PBEsol+D4 run on orthorhombic K2CaH3F (Immm, no. 71), -0.5% equibiaxial strain in (001) finished: average volume per atom = 18.5 Å3/atom
EAM (force field) run on monoclinic Pd4Ni (C2/m, no. 12) finished: average volume per atom = 14.2 Å3/atom
OFR2 run on NiO (P42/mmc) finished: average volume per atom = 9.6 Å3/atom [measured: NiO (Fm-3m): volume = 9.08 Å³/atom (diffraction)]
PBEsol run on H4CrO2Br2 (C2/m) finished: average volume per atom = 15.7 Å3/atom
HSE06 run on trigonal Al3BP3Sb (P3m1, no. 156), under an applied pressure of 4 GPa finished: average volume per atom = 19.3 Å3/atom
PBEsol run on SnGeSi6 (P-42m) finished: average volume per atom = 21.9 Å3/atom
r2SCAN run on BaCuO2 (Cmmm) finished: average volume per atom = 15.1 Å3/atom
HSE06 run on trigonal Ga3AlN3Sb (P3m1, no. 156) finished: average volume per atom = 15.0 Å3/atom
rVV10 run on trigonal SnTiS2Se2 (P3m1, no. 156) finished: average volume per atom = 23.5 Å3/atom
PBEsol run on orthorhombic Hf2SnTiO8 (Cmm2, no. 35) finished: average volume per atom = 11.9 Å3/atom
PET-OMat-S (machine-learned potential) run on monoclinic Y6AsPS4 (C2/m, no. 12) finished: average volume per atom = 22.0 Å3/atom
r2SCAN run on orthorhombic ordered Sr0.5Ca0.5NbB4 (Immm, no. 71) finished: average volume per atom = 10.8 Å3/atom
PBEsol run on monoclinic Y2C3N6 (C2/m, no. 12), -2.4% equibiaxial strain in (001) finished: average volume per atom = 12.0 Å3/atom
optB88-vdW run on cubic MgZn2Ir (Fm-3m, no. 225) finished: average volume per atom = 15.0 Å3/atom
PET-OMat-S (machine-learned potential) run on trigonal PtPdNi2Si2 (P3m1, no. 156) finished: average volume per atom = 13.4 Å3/atom
rMS-RPBEl run on Mg3Y2Lu (P4/mmm) finished: average volume per atom = 27.5 Å3/atom
HSE06 run on monoclinic Nb6C2O3N (Cm, no. 8) finished: average volume per atom = 11.6 Å3/atom
MS1 run on CaCd5P4 (P-3m1) finished: average volume per atom = 22.1 Å3/atom
GFN1-xTB (tight binding) run on rhombohedral ordered AlAs0.4P0.6 (R3m, no. 160), -0.75% equibiaxial strain in (0001) finished: average volume per atom = 21.3 Å3/atom
r²SCAN+D3(BJ)-ATM run on monoclinic BiSbAlS4Br (Cm, no. 8), -1.6% equibiaxial strain in (001) finished: average volume per atom = 23.4 Å3/atom
r²SCAN+D3(BJ)-ATM run on monoclinic SrHfO3 (C2/m, no. 12) finished: average volume per atom = 15.0 Å3/atom
HSE06 run on ZrAg5 (P4/mmm) finished: average volume per atom = 18.4 Å3/atom
SCAN+rVV10 run on Mg4STe3 (Pmn21) finished: average volume per atom = 30.2 Å3/atom
SCAN+rVV10 run on GaAlPAs (R3m) finished: average volume per atom = 21.4 Å3/atom